Computed values

Calculations on antifluorite dimagnesium stannide with MACE-MPA-0 (machine-learned potential) yield a volume of 25.9 Å3/atom. Experimentally, Mg2Sn (Fm-3m) has a volume of 25.80 Å³/atom (diffraction).
With r2SCAN, we obtain for tetragonal ScCsRb$_{2}$F$_{6}$ [I4/m] a volume of 20.5 Å3/atom.
Calculations on CoNiAl [F-43m, cubic] with SevenNet-0 (machine-learned potential) yield a volume of 13.7 Å3/atom.
With r²SCAN+D3(BJ), we obtain for Pb2CGe [P3m1] a volume of 24.7 Å3/atom.
Calculations on Ge2ZrTiO6 [I4mm] with PBEsol yield a volume of 13.2 Å3/atom.
With PBE, we obtain for TlCuI3 [P63/mmc] a volume of 35.6 Å3/atom.
With PBEsol, we obtain for Cd2AgBiO4 [Pmc21] a volume of 16.1 Å3/atom.
With MACE-MPA-0+D3(BJ) (machine-learned potential), we obtain for AlBN<sub>2</sub> [Amm2, orthorhombic] (under 6 GPa pressure) a volume of 9.6 Å3/atom.
Calculations on CsCl-type ScAl with PBE yield a volume of 19.3 Å3/atom.
Calculations on ZrTi<sub>3</sub>O<sub>8</sub> [Cm, monoclinic] (biaxially strained by -1% in the (100) plane) with PBE yield a volume of 12.8 Å3/atom.
With PBEsol, we obtain for HfZr2O6 [Immm] (at 3 GPa) a volume of 10.6 Å3/atom.
With optB88-vdW, we obtain for LiAuO [Fddd, orthorhombic] (remark: doubtful: it relaxed to a cell whose proportions differ from the given one's by over 8%) a volume of 13.0 Å3/atom.
With PET-OMAD-S (machine-learned potential), we obtain for rutile vanadium(IV) oxide [P4<sub>2</sub>/mnm, tetragonal] (under 5 GPa pressure) a volume of 9.3 Å3/atom. Experimentally, VO2 (P42/mnm) at ambient pressure has a volume of 9.77 Å³/atom (diffraction).
Calculations on zinc-blende GaSb [F-43m] with LDA yield a volume of 27.7 Å3/atom.
Calculations on WFe [Cmmm, orthorhombic] (biaxially strained by -1.2% in the (001) plane) with MACE-MPA-0 (machine-learned potential) yield a volume of 13.4 Å3/atom.
With LDA, we obtain for CuBiPCl [P3m1] a volume of 20.4 Å3/atom.